Computed values

r2SCAN+rVV10 predicts that NiBSb₂ in Cmcm has an atomic volume of 17.8 Å^3/atom.
r2SCAN+rVV10 predicts that La₃MoS₆ in P2/m has an atomic volume of 23.6 Å^3/atom.
r2SCAN+rVV10 gives In₁₃P₁₁S₃ in Cc an atomic volume of 25.9 Å^3/atom.
DFT-r2SCAN gives KSeO₂F (potassium fluoroselenite) in Pnma an atomic volume of 17.6 Å^3/atom.
DFT-r2SCAN predicts that Lu₃Fe₂Si₃ in Cmcm has an atomic volume of 17.4 Å^3/atom.
DFT-r2SCAN gives Nb₂PdSn₂ in C2/m an atomic volume of 19.8 Å^3/atom.
DFT-r2SCAN gives Co₃Ir₄Sb in P4/mmm an atomic volume of 13.8 Å^3/atom.
DFT-r2SCAN predicts that NiAlGe₂ in R3̄m has an atomic volume of 16.7 Å^3/atom.
DFT-PBEsol predicts that MnPd4Ag in P4/mmm has an atomic volume of 14.7 Å^3/atom.
As measured, InSb (F-43m) has a volume of 33.98 Å³/atom (diffraction). r2SCAN+rVV10 predicts that super-Cmcm indium monoantimonide has an atomic volume of 27.9 Å^3/atom.
DFT-r2SCAN predicts that Ti₃CoB in Pm3̄m has an atomic volume of 15.0 Å^3/atom.
DFT-r2SCAN gives Ga8GeAs6Te in F-43m an atomic volume of 23.6 Å^3/atom.
DFT-r2SCAN gives MoFe₃Al₆Si₂ in P4/mmm an atomic volume of 13.0 Å^3/atom.
DFT-r2SCAN predicts that MoNiIrSi₂ in Pnma has an atomic volume of 12.9 Å^3/atom.
r2SCAN+rVV10 gives BiGaO2(CO3) in Pnma an atomic volume of 13.0 Å^3/atom.
When CrGeTe3 (R-3) is measured, the volume is 27.36 Å³/atom (270 K, diffraction). r2SCAN+rVV10 predicts that CrGeTe₃ (chromium germanium tritelluride) in R3̄ has an atomic volume of 28.3 Å^3/atom.
DFT-r2SCAN predicts that Sc2TcO5 in C2/c has an atomic volume of 11.8 Å^3/atom.
DFT-r2SCAN predicts that TaOsIr in Cmcm has an atomic volume of 15.2 Å^3/atom.
r2SCAN+rVV10 gives Y₂Cr₂S₅ in P2₁/c an atomic volume of 19.8 Å^3/atom.
In the lab, In (I4/mmm) shows a volume of 25.49 Å³/atom (diffraction). DFT-r2SCAN predicts that In (indium metal) in Cmce (spin-unpolarized) has an atomic volume of 28.9 Å^3/atom.
DFT-r2SCAN gives CrNiSi₂ in Pbam an atomic volume of 12.1 Å^3/atom.
r2SCAN+rVV10 gives YScTe3 in P63/mmc an atomic volume of 34.8 Å^3/atom.
DFT-r2SCAN predicts that SrScCoRuAg in P3m1 has an atomic volume of 22.0 Å^3/atom.
r2SCAN+rVV10 predicts that BaCaAu₂As₂ in Pnnm has an atomic volume of 24.6 Å^3/atom.